* Si<sub>7</sub>Sn (#8): DFT (PBEsol) (remark: doubtful: the gap is so narrow that the bands may be crossed or inverted) theoretical direct band gap 0.280 eV
* GeHfO<sub>8</sub>SnZr (#82): HSE06@PBE theoretical direct band gap 5.122 eV
* BiO<sub>2</sub>TeY (#107), +2.4% uniaxial strain along [100]: GW (G0W0 from PBEsol) theoretical direct band gap 1.822 eV
* AgBiI<sub>4</sub> (silver bismuth tetraiodide) (#74), +1.5% shear strain between [100] and [001]: PBE0@PBE theoretical direct band gap 2.950 eV; vs experiment: AgBiI4 (alloy, Fd-3m): smallest direct gap 1.8 eV (film, UV-vis absorption)